Formula & Space group & System & experiment & Functional & Result \\
\hline
TaS2 & R-3m & Pt substituting for Ta, 12.5% Pt & - & r²SCAN+rVV10 & cell parameter a 3.377 Å; lattice parameter c 35.94 Å; mean dopant–neighbour distance over the 6 closest atoms 2.460 Å; volumetric strain based on volume per atom 0.443 % \\
PtCoO2 delafossite & - & point defect Ca_Pt, Ca doping level: 14.3% & - & DFT-r2SCAN & cell parameter a 2.846 Å; lattice parameter c 17.97 Å; mean dopant–neighbour distance over the 2 closest atoms 2.154 Å; volumetric strain based on volume per atom 2.681 % \\
Fe6CoPd & R-3m & - & - & DFT-PBEsol & cell parameter a 4.044 Å; lattice parameter c 19.87 Å \\
Zn2SiO5 & Cm & Al substituting for Zn, 1 in 8 & - & DFT-HSE06 & cell parameter a 7.925 Å; unit-cell edge length b 10.96 Å; lattice parameter c 5.079 Å; mean dopant–neighbour distance over the 4 closest atoms 1.779 Å; volumetric strain based on volume per atom 0.549 % \\
open-framework Si (Si24) & - & - & a = 3.815, b = 10.684, c = 12.628 Å (single crystal, 100 K, single-crystal X-ray diffraction, on the paper's own axes) & DFT-r2SCAN & cell parameter a 3.830 Å; unit-cell edge length b 10.72 Å; lattice parameter c 12.69 Å \\
Zn3Mo2O9 & P21/m & - & a = 7.757, b = 7.132, c = 8.37 Å (diffraction, on the paper's own axes) & DFT-PBEsol & cell parameter a 7.777 Å; unit-cell edge length b 7.091 Å; lattice parameter c 8.393 Å; lattice parameter β (conventional cell) 117.3 degrees \\
C15 PuAl2 & - & point defect Hf_Pu, 1 in every 16 substituted & - & DFT-PBEsol & cell parameter a 7.645 Å; mean dopant–neighbour distance over the 16 closest atoms 3.186 Å; volumetric strain based on volume per atom -0.591 % \\
NaLi2MoF6 & R-3 & point defect Cl_F, 1 in every 24 substituted & - & DFT-HSE06 & cell parameter a 5.380 Å; lattice parameter c 15.00 Å; mean dopant–neighbour distance over the 4 closest atoms 2.571 Å; volumetric strain based on volume per atom 3.379 % \\